Computed values

PBEsol run on Pb5SSe4 [Immm] finished: volume = 28 A^3/atom
r2SCAN run on half-Heusler BiMgLi finished: volume = 26 A^3/atom
MACE-MPA-0 (machine-learned potential) run on Zn3InGaO6 [R3m] finished: volume = 12 A^3/atom
SevenNet-0 (machine-learned potential) run on CoCu3 [Cmmm], +3% uniaxial strain along [100] finished: volume = 12 A^3/atom
MACE-MPA-0 (machine-learned potential) run on Pb2MgSSe2 [Immm] finished: volume = 26 A^3/atom
SevenNet-0 (machine-learned potential) run on CuPt-ordered GaInSb2 finished: volume = 33 A^3/atom
PBEsol run on AlIn2ScO6 [R3], +2% uniaxial strain along [1-100] finished: volume = 11 A^3/atom
MACE-MPA-0 (machine-learned potential) run on cadmium(II) oxide [F-43m], +2% biaxial strain in the (110) plane finished: volume = 17 A^3/atom; vs expt.: unstrained CdO (Fm-3m): volume = 12.95 Å³/atom (diffraction)
PET-OMat-S+D3(BJ) (machine-learned potential) run on indium(I) iodide [Cmcm], -0.8% uniaxial strain along [010] finished: volume = 36 A^3/atom; vs expt.: unstrained InI (Cmcm): volume = 37.35 Å³/atom (diffraction)
PET-MAD-S 1.6 (machine-learned potential) run on HgInAsS3 [Cc] finished: volume = 25 A^3/atom
SevenNet-0 (machine-learned potential) run on zinc metastannate [R32] finished: volume = 12 A^3/atom
PBEsol run on CdK2Se2O6 [R-3m], +1% biaxial strain in the (0001) plane finished: volume = 16 A^3/atom; vs expt.: unstrained CdK2Se2O6 (R-3m): volume = 16.14 Å³/atom (298 K, diffraction)
PBEsol run on FeMnGe [P63/mmc], +1% biaxial strain in the (0001) plane finished: volume = 12 A^3/atom
PET-MAD-S 1.6 (machine-learned potential) run on nitratine (sodium nitrate) [R-3c], -1% uniaxial strain along [11-20] finished: volume = 12 A^3/atom; vs expt.: unstrained NaNO3 (R-3c): volume = 12.48 Å³/atom (293 K, diffraction)
EAM (force field) run on Al10MoNi [P312] finished: volume = 16 A^3/atom
PBEsol run on Cs2SiF6 [Fm-3m], at 5 GPa finished: volume = 16 A^3/atom
SevenNet-0 (machine-learned potential) run on SnPb3S4 [P4/mmm] finished: volume = 27 A^3/atom
PBE run on Mn12LaB6 [R-3m] finished: volume = 11 A^3/atom
PET-OMAD-S+D3(BJ) (machine-learned potential) run on BiSbTe3 [P2/m] finished: volume = 31 A^3/atom
PBEsol run on PtCo4Fe3 [Cmmm], +1.2% uniaxial strain along [001] finished: volume = 12 A^3/atom
PET-OMat-S (machine-learned potential) run on niobia [P2/m], -2% uniaxial strain along [010] finished: volume = 14 A^3/atom; vs expt.: unstrained Nb2O5 (C2/c): volume = 11.91 Å³/atom (diffraction)
PET-OMAD-S (machine-learned potential) run on Sn2Pb2Cu [Ccc2] finished: volume = 25 A^3/atom
PBE run on SiGe [Pmma], -2% biaxial strain in the (010) plane finished: volume = 21 A^3/atom
MACE-MPA-0 (machine-learned potential) run on SnNi4Ce [Cmmm] finished: volume = 16 A^3/atom